Calculated properties

crystal  space group  case  theory  remark  result  expt.
orthorhombic PbO2 (lead dioxide)  Pnnm, No. 58  P = 1.5 GPa  WC  doubtful: the gap is so narrow that the bands may be crossed or inverted  calculated bandgap energy 0.03 eV  PbO2 (β, P42/mnm) at ambient pressure: optical gap = 1.7 eV
tetragonal MgSn2Y  I4/mmm, No. 139  -  PBEsol  -  resistivity ρ at 300 K 18.5 μΩ cm  -
rhombohedral N4Sc5  R-3m, No. 166  -  r2SCAN+D3(BJ)  -  heat of formation -2.03 eV atom⁻¹  -
NiB  Cmcm  +6.75% shear strain between [100] and [010]  MACE-MPA-0 (machine-learned potential)  -  strain energy 13.95 meV/atom; τ 8.259 GPa  -
monoclinic Ba4I5Sb  C2/m, No. 12  -  PET-OMat-S (machine-learned potential)  -  atomic volume 53.8 Å3/atom  -
rhombohedral Al4Ba3O9  R-3m, No. 166  -  evGW0@r2SCAN  -  calculated lowest direct bandgap 6.084 eV  -
orthorhombic As4GaIn3  Amm2, No. 38  -  B1WC  -  calculated bandgap energy 0.53 eV  In0.75Ga0.25As (alloy, F-43m): band gap = 0.57 eV (12 K, band-to-band photoluminescence peak)
tetragonal Cd3Pt4Zn  I4/mmm, No. 139  -  r2SCAN  -  heat of formation -0.43 eV atom⁻¹  -
RuRh  Pmma  -  HSEsol  -  atomic volume 13.0 Å3/atom  -
monoclinic Mg3S3TeZn  Pm, No. 6  -  r2SCAN  -  mean bond length between the Mg site and its 4 nearest neighbours 2.525 Å  -
tetragonal CuHfPdSn2  I-4m2, No. 119  -  PET-OMat-S (machine-learned potential)  without LO-TO splitting  highest optical phonon frequency at Γ 213 cm^-1  -
tetragonal O4SiSn  I-4, No. 82  under uniaxial strain of -2.4% in the [100] direction  HSE06  -  atomic volume 18.1 Å3/atom  -
monoclinic AlCu2InO4  C2/m, No. 12  -  r2SCAN  -  Debye temperature (elastic) 461.1 K  -
monoclinic AsBiLi2O6  C2, No. 5  -  r2SCAN  -  heat of formation -1.49 eV atom⁻¹  -
tetragonal barium peroxide  I4/mmm, No. 139  -  MN12-SX  -  calculated bandgap energy 3.68 eV  -
SiBr4  I-42m  at 2 GPa  DD-RSH-CAM  -  calculated bandgap energy 6.85 eV  -
orthorhombic C2HfTi  Pmmn, No. 59  lattice parameters set to HfZrC2 values  LDA  -  electronic DOS in a window of about ±0.2 eV centered on the Fermi energy 0.164 states/eV per atom  -
orthorhombic Au4Pt2Rh3  Fmm2, No. 42  -  SCAN  doubtful: it includes the strain energy of another functional's geometry  enthalpy of mixing ΔH_mix from the I4/mmm end members Pt5Au4 and Rh5Au4 2.839 meV/atom  -
tetragonal GaSbSe4  P-42c, No. 112  -  PET-OMat-S+D3(BJ) (machine-learned potential)  -  elastic tensor component C44 6.39 GPa; Poisson's ratio (Hill) 0.342  -
VIrO4  Cmmm  -  mBEEF  -  electronic DOS in a window of about ±0.2 eV centered on the Fermi energy 0.483 states/eV per atom; spin polarization ratio near the Fermi energy 27.23 %; maximum site-projected spin moment 1.152 μ_B  -
Sn3Ge3Se2Te4  Cm  -  r2SCAN+rVV10  -  heat of formation -0.20 eV atom⁻¹  -
tetragonal Al3As2GaSb2  P-4m2, No. 115  -  r2SCAN  -  directionally averaged hole effective mass (harmonic mean) 0.199 mₑ  -
monoclinic Au2Ba4OS7Sr  Cm, No. 8  -  PBEsol  -  G_VRH 13.45 GPa; E_VRH 36.51 GPa; Γ-point frequency of the computational cell's topmost phonon branch 471.6 cm^-1; enthalpy of mixing ΔH_mix from the I4/mmm end members Ba4SrAu2O8 and Ba4SrAu2S8 30.58 meV/atom; Poisson's ratio (Hill) 0.357; v_L (polycrystal) 3.305 km/s  -
tetragonal GaLaMgPd2  I-4m2, No. 119  -  MACE-MPA-0 (machine-learned potential)  -  atomic volume 20.8 Å3/atom  -
tetragonal Nb2W3Zr  P4/mmm, No. 123  lattice parameters set to MoNb2W3 values  HSE06  -  calculated bandgap energy 0.00 eV  -
4H-copper  P63/mmc, No. 194  -  vdW-DF-cx  -  atomic volume 11.4 Å3/atom  Cu (Fm-3m): volume = 11.81 Å³/atom (diffraction)
Ba3Sc2WO9  P-3m1  -  PET-OMat-S+D3(BJ) (machine-learned potential)  -  elastic tensor component C44 79.55 GPa; Poisson's ratio (Hill) 0.241; v_L (polycrystal) 6.109 km/s; aggregate shear-wave velocity V_S 3.568 km/s; Debye temperature (elastic) 486.0 K  -
cubic spinel germanium nitride  -  -  LDA  -  calculated lowest direct bandgap 2.121 eV  -
hexagonal IrNbP  P-62m, No. 189  lattice parameters set to ZrIrP values  HSE06  -  calculated bandgap energy 0.00 eV  -
rhombohedral MgO8S2Sr  R-3, No. 148  -  RS-DDH  -  calculated bandgap energy 10.21 eV  -
monoclinic CuNi3Pt2  C2/m, No. 12  -  HSE06  -  calculated bandgap energy 0.00 eV  -
BaMgAl3  I-4m2  -1% uniaxial strain along [100]  HSE06  without LO-TO splitting  highest optical phonon frequency at Γ 317 cm^-1  -